stannite-type Ag2ZnGeSe4
functional: HSE06 hybrid DFT
enthalpy of formation: -0.41 eV per atom

KIrS2 [No. 160]
functional: MS0
enthalpy of formation: -0.70 eV per atom

Pt2Zn2Si [No. 164]
functional: MS1
enthalpy of formation: -0.49 eV per atom

Pt2InSn [No. 123]
functional: PET-OMAD-S (machine-learned potential)
enthalpy of formation: -0.30 eV per atom

SrLaKSSe2 [Cmcm]
functional: r2SCAN meta-GGA
enthalpy of formation: -1.95 eV per atom

FeGa2S4 [No. 111]
functional: MACE-MPA-0 (machine-learned potential)
remark: not the ground state
enthalpy of formation: -0.56 eV per atom

LiLa2CuO2S2 [No. 115]
functional: MACE-MPA-0 (machine-learned potential)
enthalpy of formation: -2.35 eV per atom

Ti2Ga [No. 71]
functional: PBEsol+SOC
remark: doubtful: it includes the strain energy of another functional's geometry
enthalpy of formation: -0.40 eV per atom
measured: Ti2Ga (P63/mmc): formation enthalpy = -117 kJ/mol, or -0.4042 eV/atom (powder, 298 K, direct synthesis calorimetry)